Simulation summary

orthorhombic SnGe<sub>2</sub>SiO<sub>8</sub> (space group Immm), uniaxial strain ε = +4.5% along [001]
functional: DFT (PBEsol)
calculated smallest direct gap: 1.822 eV

trigonal Ge<sub>2</sub>PbC<sub>3</sub> (space group P3m1), uniaxial strain ε = -2.25% along [0001]
functional: DFT (PBEsol)
mean density of states in a window of roughly ±0.2 eV centred on E<sub>F</sub>: 0.135 states/eV per atom
E<sub>strained</sub> − E<sub>unstrained</sub>: 6.237 meV per atom
uniaxial stress (tension positive): -6.060 GPa

Sc3AlN4 (space group P-6m2)
functional: r2SCAN+rVV10
calculated smallest direct gap: 2.079 eV

orthorhombic ordered Mg<sub>0.5</sub>Zn<sub>0.5</sub>O (space group Pmm2), ordered P-4m2 structure
functional: DFT (PBE)
remark: doubtful: it includes the strain energy of another functional's geometry
ΔE vs. Pm order: -0.304 meV per atom

tetragonal Pt<sub>6</sub>ZnSn intermetallic (space group P4/mmm), uniaxial strain ε = -1.2% along [001]
functional: DFT (PBEsol)
volume per atom: 15 Å^3/atom

InN (indium nitride), +3% (0001) biaxial strain
functional: GFN1-xTB (tight binding)
remark: without LO-TO splitting
maximum zone-center phonon frequency (no LO-TO splitting): 413 cm^-1
lab value: InN (F-43m): highest zone-centre phonon 457 cm⁻¹ (film, Raman scattering)

LaFePtGa2 (space group I-4m2)
functional: MACE-MPA-0 (machine-learned potential)
polycrystalline shear modulus in the Voigt-Reuss-Hill approximation: 28.46 GPa
aggregate Young's modulus Y (VRH): 76.25 GPa
single-crystal elastic constant C11: 118.2 GPa
single-crystal elastic constant C12: 41.75 GPa
single-crystal elastic constant C13: 72.12 GPa
single-crystal elastic constant C33: 108.7 GPa

Cd2SeTe (space group P3m1)
functional: SevenNet-0 (machine-learned potential)
K<sub>0</sub>: 36 GPa

cubic Ba<sub>2</sub>ZrPbO<sub>6</sub> (barium zirconium lead oxide) (space group Fm-3m)
functional: r2SCAN+rVV10
remark: doubtful
direction-averaged hole mass m<sub>h</sub> (harmonic mean): 1.286 m0

YScAl2P4 (space group R-3m)
functional: DFT (PBEsol)
calculated density: 3.605 g/cm3
average nearest-neighbour interatomic distance: 2.575 Å
a-axis lattice constant: 3.693 Å
c-axis lattice parameter: 72.94 Å
mean P-site bond distance (CN = 6): 2.621 Å

orthorhombic AuSn<sub>2</sub>Bi<sub>2</sub> intermetallic (space group C222), using the AuSn<sub>2</sub>Sb<sub>2</sub> cell parameters
functional: DFT (r2SCAN)
mean density of states in a window of roughly ±0.2 eV centred on E<sub>F</sub>: 0.465 states/eV per atom

VMoSSe3 (space group P3m1, trigonal), lattice fixed to that of WMoSSe3
functional: DFT (PBE)
net magnetization: 0.2 μB/atom